Within r²SCAN, tetragonal LiY2AuO2Te2 in P-4m2, no. 115 (+0.8% [100] uniaxial strain) (remark: without LO-TO splitting) is found to have a top zone-centre optical mode of 469 1/cm.

rhombohedral SiBr3 (hexabromodisilane) in R-3, no. 148 (pressure: 1 GPa) was studied in rVV10 (remark: without LO-TO splitting), where its top zone-centre optical mode equals 536 1/cm.

cubic VCr in Pm-3m, no. 221 was studied in LDA (remark: without LO-TO splitting), where its top zone-centre optical mode equals 331 1/cm.

cubic K2HfTeO6 in Fm-3m, no. 225 (+2.4% [001] uniaxial strain) was studied in r²SCAN (remark: without LO-TO splitting), where its top zone-centre optical mode equals 833 1/cm.

rhombohedral ThOHI in R-3m, no. 166 was studied in MACE-MPA-0+D3(BJ) (machine-learned potential) (remark: without LO-TO splitting), where its top zone-centre optical mode equals 1113 1/cm.

Within r²SCAN, CsNbCl6 in R-3m (remark: without LO-TO splitting) is found to have a top zone-centre optical mode of 367 1/cm.

hexagonal ScTe (scandium monotelluride) in P6_3/mmc, no. 194 was studied in PET-OMat-S (machine-learned potential) (remark: without LO-TO splitting), where its top zone-centre optical mode equals 212 1/cm.

tetragonal Cu2GaBS4 in I-4, no. 82 (+3% [100] uniaxial strain) was studied in PET-OMAD-S+D3(BJ) (machine-learned potential) (remark: without LO-TO splitting), where its top zone-centre optical mode equals 632 1/cm.

Within PBEsol, orthorhombic La2NiSb in Amm2, no. 38 (remark: without LO-TO splitting) is found to have a top zone-centre optical mode of 164 1/cm.

MgScInAl in Pmmm was studied in HSE12s (remark: without LO-TO splitting), where its top zone-centre optical mode equals 289 1/cm.

tetragonal Ag5Al in P4/mmm, no. 123 (+0.75% [100] uniaxial strain) was studied in EAM (force field) (remark: without LO-TO splitting), where its top zone-centre optical mode equals 243 1/cm.

Within HSE06, stannite-type Cu2CdSiTe4 (-3% [100] uniaxial strain) (remark: without LO-TO splitting) is found to have a top zone-centre optical mode of 371 1/cm.

Within PBEsol, rhombohedral Na2SnGeCl6 in R3, no. 146 (-0.5% [1-100] uniaxial strain) (remark: without LO-TO splitting) is found to have a top zone-centre optical mode of 267 1/cm.

YTaO4 in I41/amd was studied in r²SCAN (remark: without LO-TO splitting), where its top zone-centre optical mode equals 933 1/cm. In the lab, YTaO4 (C2/c) shows a highest zone-centre phonon of 825 cm⁻¹ (powder, Raman at room temperature).

Within r²SCAN, tetragonal Li2O (lithium oxide) in P4_2/mnm, no. 136 (-2.4% (110) biaxial strain) (remark: without LO-TO splitting) is found to have a top zone-centre optical mode of 752 1/cm. Experimentally, unstrained Li2O (antifluorite, Fm-3m) has a highest zone-centre phonon of 520 cm⁻¹ (powder, Raman spectroscopy).

Within MACE-MPA-0 (machine-learned potential), MgSnO3 in Cmcm (remark: without LO-TO splitting) is found to have a top zone-centre optical mode of 652 1/cm.

Within PBEsol, orthorhombic MnAl (manganese aluminum) in Cmcm, no. 63 (remark: without LO-TO splitting) is found to have a top zone-centre optical mode of 436 1/cm.

rhombohedral SrAl2TiO6 in R-3, no. 148 was studied in PET-OMat-S (machine-learned potential) (remark: without LO-TO splitting), where its top zone-centre optical mode equals 644 1/cm.

Within vdW-DF2, tetragonal Pd2PtSn in P4/mmm, no. 123 ((001) biaxial strain, ε_∥ = -4.5%, ε_⊥ = 0) (remark: without LO-TO splitting) is found to have a top zone-centre optical mode of 197 1/cm.

Within PBEsol, tetragonal Lu2CrO6 in I-42m, no. 121 (+1.5% [110]/[001] shear strain) (remark: without LO-TO splitting) is found to have a top zone-centre optical mode of 967 1/cm.

Within rVV10, AtCl3 in Cmc21 (+5.4% shear strain between [100] and [001]) (remark: doubtful: it relaxed to a cell whose proportions differ from the given one's by over 8%; without LO-TO splitting) is found to have a top zone-centre optical mode of 292 1/cm.

rhombohedral Lu2AsBi in R-3m, no. 166 (lattice fixed to that of La2AsBi) was studied in HSE06 (remark: without LO-TO splitting), where its top zone-centre optical mode equals 116 1/cm.

TiFeNiAl in F-43m (+4.5% biaxial strain in the (001) plane, other dimensions held) was studied in PBEsol (remark: without LO-TO splitting), where its top zone-centre optical mode equals 321 1/cm.

Within PBEsol, tetragonal BaRuRhP2 in I-4m2, no. 119 (remark: without LO-TO splitting) is found to have a top zone-centre optical mode of 401 1/cm.